Formula; Symmetry; Case; Theory; Remark; Result; experiment
Ba2TiSnO6; No. 123; -; r2SCAN; doubtful; electron effective mass m* 0.73 m0; -
Sc2AlBiO6; No. 146; -; PBE; -; volume 12.2 Å3/atom; -
ZrTi2SnTe8; No. 12; -1.5% uniaxial strain along [010]; LDA; -; calculated bandgap energy 0.00 eV; -
SnSSe; -; atomically thin sheet; r2SCAN; doubtful; IP 6.24 eV; -
ZrV4N5; No. 71; on the lattice of ZrTi4N5; r2SCAN; -; D(E) averaged from about 0.2 eV below to about 0.2 eV above EF 0.747 states/eV per atom; -
CdZn2Sc2O6; R3m; -; PBE; -; electron effective mass m* 0.34 m0; -
Na3Ni2F7; No. 139; -; r2SCAN; -; magnetic moment per atom 0.00 μB per atom; -
antiperovskite Fe3GaN; -; spins ferromagnetic; r2SCAN; doubtful: it includes the strain energy of another functional's geometry; ΔEf -0.05 eV per atom; -
Na4SiO4; No. 2; -1% uniaxial strain along [010]; PBE; -; "lattice parameter a 5.644 Å; unit-cell edge length b 5.599 Å; c 8.574 Å; theoretical density 2.565 g/cm³; ⟨dNN⟩ 1.965 Å; d_min(Na–first shell) 2.299 Å"; "Na4SiO4 (P-1): a = 5.576 Å (on the paper's own axes); unstrained Na4SiO4 (P-1): density = 2.65 g/cm³"
WMoO6; -; atomically thin sheet; PBE; doubtful; workfunction 8.61 eV; -
ZrHfGe2; Pmmn; on the lattice of ZrTiGe2; PW91; -; D(E) averaged from about 0.4 eV below to about 0.4 eV above EF 0.392 states/eV per atom; -
Rb2MnNiF6; No. 160; -; PBE+U; -; magnetic moment per atom 0.20 μB per atom; -
Sc3InGaN5; I4mm; -; PET-OMAD-S (machine-learned potential); without LO-TO splitting; top zone-centre optical mode 700 cm⁻¹; -
ZrTa2C3; No. 11; -1% uniaxial strain along [001]; SevenNet-0 (machine-learned potential); -; volume 11.8 Å3/atom; -
GeSiO4; No. 3; -; PBEsol; -; "theoretical density 3.455 g/cm³; ⟨dNN⟩ 1.661 Å; lattice parameter a 5.548 Å; unit-cell edge length b 4.966 Å; c 8.619 Å; angle between the a and c axes of the conventional cell 90.07 degrees"; -
MnP-type NiSi; No. 62; +2% biaxial strain in the (001) plane; r2SCAN; -; D(E) averaged from about 0.2 eV below to about 0.2 eV above EF 0.249 states/eV per atom; -